{"formula": "Ti2WZrSi4", "sg": "No. 6", "xc": "AM05", "V/N [Å3/atom]": 15}
{"formula": "Ba2PdAuP2", "sg": "P-6m2", "case": "at 2 GPa", "xc": "PBEsol", "remark": "doubtful: the average over energy may be far from the value at the Fermi level itself, and can even change the other way", "average DOS within approximately ±0.2 eV of the Fermi level [states/eV per atom]": 0.220}
{"formula": "HgPtF6", "sg": "No. 148", "xc": "PET-OMat-S (machine-learned potential)", "compression modulus [GPa]": 25}
{"formula": "KLiPtF6", "sg": "P312", "xc": "r2SCAN+SOC", "computed direct band gap [eV]": 3.060}
{"formula": "GaMoSb", "sg": "No. 107", "case": "at the lattice parameters of MoAlSb", "xc": "LDA", "computed Eg [eV]": 0.0}
{"formula": "Bi2MgSr2", "sg": "No. 36", "xc": "HSE06", "computed Eg [eV]": 1.0}
{"formula": "In3Pt3Zr2Hf", "sg": "No. 38", "xc": "HSE06", "V/N [Å3/atom]": 19}
{"formula": "CdHgZn3Se5", "sg": "R3m", "xc": "PET-OMAD-S (machine-learned potential)", "frequency of the lowest Γ-point optical mode (negative values denote imaginary frequencies) [cm⁻¹]": 22.71, "average κL at room temperature [W/(m·K)]": 1.625, "phonon thermal conductivity perpendicular to the c-axis at room temperature [W/(m·K)]": 2.138, "average lattice thermal conductivity of the isotopically pure crystal at room temperature [W/(m·K)]": 1.657}
{"formula": "bulk Janus 3R-MoSSe", "case": "under 6 GPa pressure", "xc": "vdW-DF2", "computed Eg [eV]": 0.6, "measured": "MoSSe (P3m1): optical gap = 1.78 eV (film, 1 layer, 0 K, photoluminescence of the neutral exciton)"}
{"formula": "Cd2NaRbP2", "sg": "No. 99", "case": "at the lattice parameters of RbNaMg2P2", "xc": "r2SCAN+D4", "computed direct band gap [eV]": 0.756}
{"formula": "Au3AsTe4", "sg": "No. 121", "case": "under biaxial strain of +0.75% in the (001) plane", "xc": "PBEsol", "average DOS within approximately ±0.2 eV of the Fermi level [states/eV per atom]": 0.442, "ΔE vs. the undeformed cell [meV atom⁻¹]": 0.371, "average of the two in-plane principal stresses (tension taken as positive) [GPa]": 0.260}
{"formula": "RhIr3P4S4", "sg": "No. 146", "xc": "MACE-MPA-0 (machine-learned potential)", "V/N [Å3/atom]": 16}
{"formula": "Ga4NP2Sb", "sg": "No. 156", "case": "uniaxial strain ∥ [1-100]: -2%", "xc": "MACE-MPA-0 (machine-learned potential)", "ΔE vs. the undeformed cell [meV atom⁻¹]": 1.347, "axial stress under uniaxial loading (tensile positive) [GPa]": -1.131}
{"formula": "CdKRbO2", "sg": "No. 107", "xc": "PBEsol", "conduction-band effective mass [m₀]": 0.66}
{"formula": "ordered Hf0.5Zr0.5O2", "sg": "No. 119", "case": "under biaxial strain of +1.5% in the (001) plane", "xc": "PBEsol", "ΔE vs. the undeformed cell [meV atom⁻¹]": 5.235, "average of the two in-plane principal stresses (tension taken as positive) [GPa]": 4.156}
{"formula": "ordered Ta0.5Nb0.5P", "sg": "No. 25", "case": "under biaxial strain of +0.75% in the (010) plane", "xc": "HSE12s", "average DOS within approximately ±0.2 eV of the Fermi level [states/eV per atom]": 0.079, "ΔE vs. the undeformed cell [meV atom⁻¹]": 1.942, "average of the two in-plane principal stresses (tension taken as positive) [GPa]": 2.631}